Simulation summary

Compound; System; Functional; Calculated bandgap energy [eV]; lab value
hexagonal iron germanide; ISPIN = 1; r2SCAN meta-GGA; 0.00; FeGe (hexagonal kagome (CoSn type), P6/mmm): band gap = 0 eV (metallic, no gap)